Crystal	Symmetry	Functional	Volume per atom [A^3/atom]	experimental value
CdTbCsSe3	#63	SCAN	32	volume 31.23 Å³/atom (153 K, diffraction)